With DFT-LDA, we obtain for Ti2P2As3Br3 [Cm] a density of states within about 0.2 eV of the Fermi level of 0.529 states/eV per atom. With LAK, we obtain for LaCu2 [P6/mmm] (at 6 GPa) a density of states within about 0.2 eV of the Fermi level of 0.569 states/eV per atom and a mean Fermi velocity of 5.580 10⁵ m/s. Calculations on Ge<sub>3</sub>Si<sub>2</sub>Sn [Cm] (Cm order) with LAK yield an energy of formation of 0.09 eV/atom. Calculations on Cu<sub>2</sub>FI [P3m1] with DFT (PBEsol) yield an energy of formation of -0.44 eV/atom. Calculations on ordered Mg<sub>0.25</sub>Zn<sub>0.75</sub>O [P3m1] (+2.4% biaxial strain in the (0001) plane) with PBE0@PBE yield a calculated band gap of 3.66 eV. As measured, Mg0.25Zn0.75O (alloy, P63mc) has a band gap of 3.83 eV (film, optical absorption). Calculations on AgHgPd<sub>2</sub> [C2/m] with PET-OMat-S (machine-learned potential) yield a volume of 17.3 Å³/atom. Calculations on KAlRu2O6 [Imm2] (+0.5% biaxial strain in the (001) plane) with r2SCAN meta-GGA yield a lattice constant a of 5.830 Å, a lattice constant b of 7.243 Å, a lattice constant c of 5.143 Å, a density of 5.570 g/cm³, a mean distance to the nearest neighbour of 1.914 Å and a shortest distance from K to its first shell of neighbours of 2.300 Å. With DFT (PBE), we obtain for MgOTe [R3] a volume of 17.6 Å³/atom. With PBEsol+U, we obtain for CuNaO [I4/mmm] (remark: doubtful) a hole mass (harmonic mean over directions) of 5.186 m_e. Calculations on YAH (AlO<sub>3</sub>Y) with r2SCAN meta-GGA yield a calculated smallest direct gap of 4.721 eV. Calculations on ordered Rb<sub>0.4</sub>K<sub>0.6</sub>Cl [C2/m] with HSE06 hybrid DFT yield a calculated smallest direct gap of 6.557 eV. Calculations on CoFeS<sub>2</sub> [Imm2] with r2SCAN meta-GGA (remark: doubtful: it includes the strain energy of another functional's geometry) yield an energy of formation of -0.23 eV/atom.